Calculated properties

We ran HSE06+D3(BJ) on C₅H₅BrClN (Pca2₁) (at 2 GPa) (remark: doubtful: the cell isn't fully relaxed) and found that its calculated smallest direct gap is 3.972 eV and its hole eff. mass (directional harmonic avg.) is 2.968 m0.

In experiments on unstrained ZnO2 (Pa-3), the density is 5.5 g/cm³. In experiments on unstrained ZnO2 (cubic, Pa-3), a = 4.871 Å (X-ray diffraction). We ran HSE on ZnO2 (Pa-3) (-3% uniaxial strain along [111]) and found that its cell length a is 4.878 angstrom, its ρ is 5.579 g/cm³, its mean NN distance is 1.671 angstrom, its shortest Zn–X distance (X in the first shell) is 2.098 angstrom, its distance from Zn to its farthest first-shell neighbor is 2.117 angstrom and its mean transverse strain ε_trans is 0.903 %.

Measurements on ZnTe (cubic, F-43m) at ambient pressure find a density of 5.51 g/cm³ (298 K). When ZnTe (P63/mmc) (at 2 GPa) is calculated with GGA-PBEsol, the cell length a is 4.448 angstrom, the cell parameter along the c axis is 6.250 angstrom, the ρ is 5.984 g/cm³, the mean NN distance is 2.568 angstrom, the shortest Te–X distance (X in the first shell) is 2.568 angstrom and the distance from Te to its farthest first-shell neighbor is 2.568 angstrom.

We ran GGA-PBEsol on Hf₈NiCo₃ (P4/mmm) (+2.25% biaxial (001) strain at constant perpendicular cell length) and found that its net magnetization is 0.10 Bohr magnetons per atom.

We ran DD-RSH-CAM on ordered CuGa₀.₅Al₀.₅SSe (C2) and found that its calculated smallest direct gap is 2.594 eV.

We ran GGA-PBEsol on La₄Au₃Zn (Pmm2) and found that its lowest q = 0 optical phonon frequency ν_opt (minus sign if imaginary) is 17.78 cm-1.

We ran GGA-PBEsol on Cr2HfZr2S8 (C2/m) and found that its Cr-site bond length averaged over the 5 nearest neighbours is 2.374 angstrom.

We ran LDA+SOC on CoIn (Pm3̄m) and found that its net magnetization is 0.10 Bohr magnetons per atom.

When CsGaCl₃ (Pm3̄m) (relaxed from Pm-3m) is calculated with r²SCAN, the K0 is 35 GPa.

We ran GGA-PBEsol on Mg₂SiSe₄ (Fd3̄m) and found that its longitudinal sound speed in the polycrystalline material is 4.950 km/s, its transverse sound velocity vt of the polycrystalline aggregate is 2.643 km/s and its Debye temperature derived from elastic moduli is 313.8 K.

When C₆H₈N₂O₂ (P2₁/c) (at 2 GPa) is calculated with r2SCAN+D3(BJ), the conduction-band effective mass is 2.40 m0.

We ran LDA on RuCrCoGa (F4̄3m) and found that its net magnetization is 0.51 Bohr magnetons per atom.

We ran MS0 on CrV₂MoO₆ (R3) (-2.4% biaxial (0001) strain at constant perpendicular cell length) (remark: doubtful) and found that its near-Fermi-level density of states (DOS, window half-width ≈ 0.2 eV) is 0.469 states/eV per atom and its maximum atom-resolved spin moment is 2.498 μB.

When YAuO₂ (P6₃/mmc) (under uniaxial strain of -1.5% in the [112̄0] direction) is calculated with AM05, the calculated VBM–CBM gap is 2.66 eV.

When BaCdIrZn₆ (P3m1) is calculated with r²SCAN, the near-Fermi-level density of states (DOS, window half-width ≈ 0.2 eV) is 0.412 states/eV per atom.

As measured, Pt (Fm-3m) has a longitudinal speed of sound of 3988 m/s, or 3.988 km/s (polycrystal, 293 K), a transverse speed of sound of 1.67 km/s (polycrystal, 293 K) and a Debye temperature of 240 K (low-temperature value). We ran EAM (force field) on Pt and found that its longitudinal sound speed in the polycrystalline material is 4.111 km/s, its transverse sound velocity vt of the polycrystalline aggregate is 1.700 km/s and its Debye temperature derived from elastic moduli is 231.8 K.

When FeRu₅Si₄ (P4/mmm) is calculated with r²SCAN (remark: not the ground state), the net magnetization is 0.43 Bohr magnetons per atom.

When NbSi₇C₃Ge₅ (R3m) is calculated with GGA-PBEsol, the E_f is 0.33 eV/atom.

We ran PET-OMat-S (machine-learned potential) on Ba₂SrScO₆ (Fm3̄m) and found that its average volume per atom is 17.6 Å3/atom.

We ran r2SCAN+D4 on CSe₂ (P4₂/mnm) (at 0.5 GPa) and found that its average volume per atom is 28.8 Å3/atom.

We ran HSE on ordered SnZn₂S₀.₅Se₂.₅ (Cm) and found that its Sn-site bond length averaged over the 4 nearest neighbours is 2.865 angstrom.

Experimentally, unstrained TaC (Fm-3m) has a volume of 11.04 Å³/atom (diffraction). When cubic TaC (under uniaxial strain of +0.8% in the [110] direction) is calculated with MACE-MPA-0 (machine-learned potential), the average volume per atom is 11.2 Å3/atom.

We ran r²SCAN on Ti₃FeRh₂ (P4/mmm) and found that its cell length a is 2.940 angstrom, its cell parameter along the c axis is 9.776 angstrom, its ρ is 7.962 g/cm³ and its mean NN distance is 2.614 angstrom.

When V2Sn2S3Se5 (P3m1) (no spin) is calculated with MGGAC, the calculated VBM–CBM gap is 0.00 eV.

We ran LDA on ordered Ga₀.₅Al₀.₅As₀.₇₅Sb₀.₂₅ (P3m1) and found that its E_f is -0.33 eV/atom.

We ran GGA-PBEsol on Zr₂Ni₃Cu₃ (R32) and found that its near-Fermi-level density of states (DOS, window half-width ≈ 0.2 eV) is 0.432 states/eV per atom.

When V₂MoSn (Ama2) is calculated with SevenNet-0 (machine-learned potential), the average volume per atom is 15.8 Å3/atom.

When Ag2CdZn3Ga2S8 (P1) is calculated with r²SCAN, the average volume per atom is 21.2 Å3/atom.

We ran HSE on ordered Sn₀.₅Si₀.₅O₂ (P312) ((0001) biaxial strain, ε = +1.5%) and found that its calculated smallest direct gap is 3.870 eV.

We ran GGA-PBEsol on EuSrTi₂O₆ (I4̄2m) ((001) biaxial strain, ε = -0.75%) and found that its out-of-plane strain normal to (001) is 0.548 %.

When Be₈CoIrAl₂ (P4̄m2) (at 1.5 GPa) is calculated with HSE, the cell length a is 4.234 angstrom, the cell parameter along the c axis is 11.97 angstrom, the ρ is 5.838 g/cm³, the mean NN distance is 2.217 angstrom, the shortest Ir–X distance (X in the first shell) is 2.480 angstrom and the distance from Ir to its farthest first-shell neighbor is 2.626 angstrom.

We ran r²SCAN on RuInF6 (R-3m) (remark: not the ground state) and found that its E_f is -2.01 eV/atom.